First-principles data

Calculations on cubic CaTiO₃ in Pm-3m with rev-vdW-DF2 yield a formation energy of -3.3 eV/atom. When CaTiO3 (Pnma) is measured, the formation enthalpy is -1661 kJ/mol (298 K, Kubaschewski's thermochemical tables).
With SCAN, we obtain for Sm₂O₃ (samarium oxide) in C2/m a formation energy of -3.7 eV/atom. In the lab, Sm2O3 (C2/m) shows a formation enthalpy of -1823 kJ/mol (monoclinic, 298 K).
Calculations on Ta₂NiS₅ (tantalum nickel sulfide) in Cmcm with LAK yield a formation energy of -1.0 eV/atom.
Calculations on orthorhombic BaI₂ with optB86b-vdW yield a formation energy of -1.9 eV/atom. Measurements on it find a formation enthalpy of -602 kJ/mol, or -2.08 eV/atom (298 K).
Calculations on LiN₃ (lithium nitride) in C2/m with SCAN yield a formation energy of -0.2 eV/atom. As measured, LiN3 (C2/m) has a formation enthalpy of 10.8 kJ/mol (298 K).
With PET-OMATPES (a learned potential that was trained on r2SCAN), at its own relaxed structure and not DFT's, we obtain for B2 NiAl in Pm-3m a formation energy of -0.7 eV/atom. In experiments on it, the formation enthalpy is -118 kJ/mol.
Calculations on CaC2-type KO₂ with DFT (PBEsol) yield a formation energy of -0.9 eV/atom. Experimentally, KO2 (I4/mmm) has a formation enthalpy of -284.9 kJ/mol (298.15 K, National Bureau of Standards evaluation of measured thermochemical data).
Calculations on BaMn2P2 in I4/mmm with revPBE+D3 yield a formation energy of -0.8 eV/atom.
With r2SCAN+rVV10, we obtain for half-Heusler YNiSb a formation energy of -1.0 eV/atom.
Calculations on C14 YOs₂ with DFT (PBEsol) yield a formation energy of -0.3 eV/atom. When YOs2 (P63/mmc) is measured, the formation enthalpy is -74.4 kJ/mol (powder, direct synthesis calorimetry at 1473 K).
Calculations on H-form P₄O₁₀ with vdW-DF3-opt2 yield a formation energy of -2.0 eV/atom. Measurements on it find a formation enthalpy of -360 kcal/mol for P2O5 (M form, 291 K, from white P, combustion calorimetry).
Calculations on ThOTe in P4/nmm with HSEsol yield a formation energy of -2.9 eV/atom.